Simulation summary

| Compound | Space group | Method | Remark | Result | experimental value |
|---|---|---|---|---|---|
| Y6ZnSn2 | P-62m | DFT-r2SCAN | - | E_form -0.59 eV/atom | - |
| PrMn2Si2 | I4/mmm | DFT-r2SCAN | - | atomic volume 18.1 Å³ per atom | volume 17.05 Å³/atom (diffraction) |
| CuZnNiF6 | P42nm | r2SCAN+U | elastically unstable | elastic modulus c11 114 GPa; elastic modulus c12 94.1 GPa; elastic modulus c13 103 GPa; elastic modulus c33 199 GPa; elastic modulus c44 -36.9 GPa; elastic modulus c66 95.2 GPa | - |
| UHIBr | R3m | r2SCAN+rVV10 shifted to the HSE06 gap | - | calculated offset of the absorption onset above the band gap 0.03 eV; direct optical absorption onset E_onset at 10 μm⁻¹ 2.45 eV; absorption coefficient at 589 nm from direct transitions 0.00 per μm; maximum theoretical PV efficiency for a 0.5-micrometer-thick absorber (direct absorption only) 18.2 % | - |
| Ag6V2O5(AsO4)2 | C2/c | DFT-r2SCAN | - | m_e* (14° from [10−1]) 1.9 mₑ; electron effective mass along [010] 4.4 mₑ; m_e* (8° from [101]) 5.6 mₑ | - |
| VW4Si10 | I4/mmm | DFT-r2SCAN | - | lightness (L*) 74; CIELAB a* (+ red, − green) 0.00; CIELAB b* -3; chroma in the CIE L*a*b* colour space 3 | - |
| C13H20O2 | Cc | r2SCAN+rVV10 | - | atomic volume 8.2 Å³ per atom | - |
| Ca4AsTe2Cl | P2/m | r2SCAN+rVV10 | - | Cl quadrupolar coupling magnitude 3.32 MHz; maximum chlorine nuclear quadrupole resonance (NQR) frequency 1.90 MHz | - |